DFT results

Crystal & Symmetry & System & Method & Remark & Computed widest gap near the Fermi level [eV] & Computed gap between filled and empty levels [eV] & experimental value \\
\hline
ordered CdS0.4Se0.2Te0.4 & Cm & - & HSE06 hybrid DFT & - & 0.864 & 0.864 & - \\
ordered Sn0.5Si0.5SSe & Pm & point defect Se(i)^0, 24-atom supercell & PBE+D3 & - & 0.408 & 0.408 & - \\
ordered Mg0.5Cd0.25Zn0.25S & I-42m & point defect Sb(Zn), 1-in-4 doping, with +1.2% equibiaxial strain parallel to (001) & DFT-LDA & doubtful: the moment doesn't fit the electron count, so bands are partly filled on this k-mesh & 1.355 & 0.000 & - \\
WMoSe4 & P-6m2 & - & PBE0 & - & 1.988 & 1.988 & Mo0.5W0.5Se2 (monolayer, P63/mmc): optical gap = 1.57 eV (monolayer, 300 K, photoluminescence) \\
Al6PAs5 & Pm & point defect V(Al)^0 (site 2 of 6), 24-atom supercell & GGA-PBEsol & - & 1.036 & 0.000 & - \\
ZnAl2O4 & I4_1/amd & point defect Pb(Al), 1/8 substitution & GGA-PBEsol & - & 1.562 & 0.000 & - \\
In2Ga4P5As & P1 & - & mBJ & - & 1.470 & 1.470 & - \\
ordered Mg0.5Cd0.25Zn0.25Te & P1 & - & r2SCAN meta-GGA & - & 1.856 & 1.856 & - \\
BeZn2S3 & P3m1 & point defect In(Zn) (site 2 of 2), 25% In doping & r2SCAN meta-GGA & doubtful: the moment doesn't fit the electron count, so bands are partly filled on this k-mesh & 0.631 & 0.000 & - \\
ordered LiGa0.5Al0.5Te2 & I-4 & point defect Br(Te), 6.25% Br doping & PBE+D3 & - & 1.188 & 0.000 & - \\
ilmenite MgSnO3 & - & point defect Si(Sn), 1/8 substitution & PBE0@PBE & - & 5.271 & 5.271 & MgSnO3 (phase not stated): optical gap = 3.38 eV (film, direct allowed, spray-deposited from 1:1 Mg:Sn solution, annealed at 500 C, Tauc plot) \\
LiCuO & C2/m & point defect V(O)^0 (next to 3 Cu and 1 Li), 24-atom supercell & GGA-PBE & - & 1.480 & 1.480 & - \\